Calculated properties

Experimentally, GdZn (Pm-3m) has a volume of 23.68 Å³/atom (diffraction). When GdZn (Pm-3m) is calculated with PET-OMat-S (machine-learned potential), the cell volume per atom is 23.5 A^3/atom.

When Ag3Pb (Fm-3m) is calculated with DFT (PBEsol), the cell volume per atom is 19.3 A^3/atom.

When VNbCN (P3m1) is calculated with DFT (PBEsol), the cell volume per atom is 9.9 A^3/atom.

When BAl5N6 (P1) is calculated with PET-MAD-S 1.6+D3(BJ) (machine-learned potential), the cell volume per atom is 9.8 A^3/atom.

When In2Al2P2SbAs (Pm) is calculated with PET-MAD-S 1.6 (machine-learned potential), the cell volume per atom is 25.8 A^3/atom.

When In2Al5Ga (Fmmm) is calculated with DFT (PBE), the cell volume per atom is 19.7 A^3/atom.

When MgZnO2 (Cm) is calculated with rigid-ion Morse (force field), the cell volume per atom is 11.8 A^3/atom.

As measured, Zr5GaSn3 (P63/mcm) has a volume of 21.21 Å³/atom (diffraction). We ran DFT (PBEsol) on Zr5GaSn3 (P6_3/mcm) and found that its cell volume per atom is 20.7 A^3/atom.